Task: estimate the r2SCAN+D3(BJ) result for Cs2SiF6 (space group Fm-3m) (+2% uniaxial deformation along [111]).
Answer: lowest optical phonon at the zone centre (negative if imaginary) 66.06 cm⁻¹, mean electronic relative permittivity 1.981, long-wavelength refractive index (mean over directions) 1.408 and birefringence (extraordinary less ordinary index) 0.000
In experiments on unstrained Cs2SiF6 (Fm-3m), the refractive index is 1.38 (at 589.3 nm).

Task: estimate the MACE-MPA-0 (machine-learned potential) result for Fe7Mn (space group P-6m2).
Answer: lowest optical phonon at the zone centre (negative if imaginary) 57.64 cm⁻¹

Task: estimate the DFT-PBE result for GaAl2AsSb2 (space group P3m1) (under biaxial strain of -1.5% in the (0001) plane).
Answer: lowest optical phonon at the zone centre (negative if imaginary) 43.34 cm⁻¹

Q: What does DFT-PBEsol give for CoNiTe2 (space group P-3m1) (+1% uniaxial deformation along [0001])?
A: The lowest optical phonon at the zone centre (negative if imaginary) is 97.84 cm⁻¹.

Task: estimate the rVV10 result for 1T-Sc2CCl2.
Answer: lowest optical phonon at the zone centre (negative if imaginary) 122.8 cm⁻¹

Task: estimate the MACE-MPA-0 (machine-learned potential) result for Y2AsPO8 (space group I-42d).
Answer: lowest optical phonon at the zone centre (negative if imaginary) 35.00 cm⁻¹

Task: estimate the PET-OMAD-S (machine-learned potential) result for In4GaSbAs4 (space group I-4m2).
Answer: lowest optical phonon at the zone centre (negative if imaginary) 35.55 cm⁻¹

Q: What does DFT-r2SCAN give for Rb4CdAsP (space group R3m) (constrained to the K4CdAsP lattice)?
A: The lowest optical phonon at the zone centre (negative if imaginary) is 33.49 cm⁻¹.

Q: What does DFT-PBE give for ordered Sc0.5Ga0.5N (space group P3m1) (under biaxial strain of +2% in the (11-20) plane)?
A: The lowest optical phonon at the zone centre (negative if imaginary) is 138.9 cm⁻¹, the mean electronic relative permittivity is 6.676 and the long-wavelength refractive index (mean over directions) is 2.584.

Q: What does DFT-PBE give for HfN (space group P63/mmc) (+1.2% uniaxial deformation along [0001])?
A: The lowest optical phonon at the zone centre (negative if imaginary) is 120.4 cm⁻¹.

Task: estimate the DFT-PBE result for AlHg (space group P-6m2).
Answer: lowest optical phonon at the zone centre (negative if imaginary) 59.73 cm⁻¹

Q: What does SevenNet-0 (machine-learned potential) give for Mn3CoCu2Al6 (space group P4/mmm)?
A: The lowest optical phonon at the zone centre (negative if imaginary) is 62.19 cm⁻¹.

Task: estimate the PET-MAD-S 1.6 (machine-learned potential) result for ordered Sn0.4Ge0.6 (space group Cm).
Answer: lowest optical phonon at the zone centre (negative if imaginary) 52.12 cm⁻¹

Task: estimate the DFT-PBE result for ZnHgSeTe (space group Pmm2) (under biaxial strain of -1% in the (100) plane).
Answer: lowest optical phonon at the zone centre (negative if imaginary) 32.53 cm⁻¹

Task: estimate the MACE-MPA-0 (machine-learned potential) result for NaBiHf2O6 (space group R3).
Answer: lowest optical phonon at the zone centre (negative if imaginary) 92.89 cm⁻¹

Task: estimate the DFT (LDA) result for K2Se3 (space group Cmc21) (-1% biaxial strain in the (010) plane).
Answer: lowest optical phonon at the zone centre (negative if imaginary) 60.91 cm⁻¹

Q: What does PET-MAD-S 1.6 (machine-learned potential) give for AuScGa2 (space group Fm-3m)?
A: The lowest optical phonon at the zone centre (negative if imaginary) is 95.96 cm⁻¹.

Q: What does MACE-MPA-0 (machine-learned potential) give for L10 TiGa (space group P4/mmm) (-2.4% uniaxial deformation along [001])?
A: The lowest optical phonon at the zone centre (negative if imaginary) is 173.2 cm⁻¹.

Task: estimate the DFT-PBEsol result for AgAu2Ga (space group F-43m).
Answer: lowest optical phonon at the zone centre (negative if imaginary) 97.57 cm⁻¹

Task: estimate the GFN1-xTB (tight binding) result for AlGa3P4 (space group P-43m) (-1.5% biaxial strain in the (001) plane).
Answer: lowest optical phonon at the zone centre (negative if imaginary) 88.97 cm⁻¹

Task: estimate the DFT-r2SCAN result for CoAgAl2 (space group P4/mmm) (-1% uniaxial strain along [001]).
Answer: lowest optical phonon at the zone centre (negative if imaginary) 94.69 cm⁻¹

Q: What does DFT-PBE give for Sn2Ge5C (space group P3m1)?
A: The lowest optical phonon at the zone centre (negative if imaginary) is 39.17 cm⁻¹.

Q: What does rigid-ion Morse (force field) give for ordered Sn0.5Si0.5O2 (space group Cmmm) (under biaxial strain of -1% in the (010) plane)?
A: The lowest optical phonon at the zone centre (negative if imaginary) is -197.8 cm⁻¹.

Task: estimate the PET-OMat-S (machine-learned potential) result for In3PAs2 (space group P3m1) (-1% uniaxial deformation along [0001]).
Answer: lowest optical phonon at the zone centre (negative if imaginary) 38.70 cm⁻¹

Q: What does PET-OMat-S (machine-learned potential) give for Ag3CuPd2Sn2 (space group Amm2)?
A: The lowest optical phonon at the zone centre (negative if imaginary) is 46.01 cm⁻¹.

Task: estimate the PET-MAD-S 1.6 (machine-learned potential) result for ordered Cd0.5Zn0.5O (space group P-4m2).
Answer: lowest optical phonon at the zone centre (negative if imaginary) 100.5 cm⁻¹

Q: What does PBE+D3 give for ordered InP0.5As0.5 (space group P3m1)?
A: The lowest optical phonon at the zone centre (negative if imaginary) is 42.19 cm⁻¹.

Task: estimate the PW91 result for a free-standing 2D crystal of C (+0.5% in-plane uniaxial strain perpendicular to the shortest lattice vector).
Answer: lowest optical phonon at the zone centre (negative if imaginary) 814.6 cm⁻¹

Task: estimate the DFT-PBEsol result for β-Si3N4 (under biaxial strain of -2.4% in the (0001) plane).
Answer: lowest optical phonon at the zone centre (negative if imaginary) 154.3 cm⁻¹ and mean electronic relative permittivity 4.289
In the lab, unstrained Si3N4 (P63/m) shows an electronic permittivity of 4.

Q: What does bond-order (force field) give for ordered CdTe0.5Se0.5 (space group P-4m2) (under biaxial strain of -3% in the (001) plane)?
A: The lowest optical phonon at the zone centre (negative if imaginary) is 77.13 cm⁻¹.

Q: What does DFT-PBE give for BaPbTi2O6 (space group Pmm2) (on the lattice of SrPbTi2O6)?
A: The lowest optical phonon at the zone centre (negative if imaginary) is 69.20 cm⁻¹, the mean electronic relative permittivity is 5.704 and the long-wavelength refractive index (mean over directions) is 2.388.

Task: estimate the DFT-PBE result for ordered Al0.5Ga0.5P (space group P-4m2).
Answer: lowest optical phonon at the zone centre (negative if imaginary) 122.8 cm⁻¹